LDA gives Ge<sub>4</sub>SSe<sub>2</sub>Te [Pm] (ε = +4.5% along [001], all other strain components zero) (remark: doubtful) a reciprocal of the direction-averaged inverse hole effective mass of 0.635 m_e.
PBEsol gives Ti<sub>2</sub>CaSrO<sub>6</sub> [I-42m] (remark: doubtful: it includes the strain energy of another functional's geometry) an enthalpy of formation of -3.3 eV atom⁻¹.
PET-OMat-S (machine-learned potential) gives NbTaO<sub>5</sub> [I4mm] an atomic volume of 19 A^3/atom.
Experimentally, Sc2O3 (Ia-3) has a volume of 11.89 Å³/atom (296 K, diffraction). MACE-MPA-0 (machine-learned potential) predicts that Sc<sub>2</sub>O<sub>3</sub> (scandium(III) oxide) [Pna2<sub>1</sub>] has an atomic volume of 13 A^3/atom.
PBEsol predicts that NiCoGeSi [Pmn2<sub>1</sub>] has a density of electronic states g(E) within roughly 0.2 eV on either side of the Fermi level of 0.393 states/eV per atom.
PBE gives Mg<sub>2</sub>GeSiO<sub>6</sub> [Cc] an atomic volume of 12 A^3/atom.
LDA predicts that Hg<sub>5</sub>Mg<sub>3</sub>Se<sub>2</sub>Te<sub>6</sub> [Cm] (in the Mg<sub>3</sub>Cd<sub>5</sub>Se<sub>2</sub>Te<sub>6</sub> lattice) has a calculated bandgap of 0.0 eV.
PBE predicts that VHfSe<sub>4</sub> [R-3m] has a magnetization M of 0.3 μ_B/atom.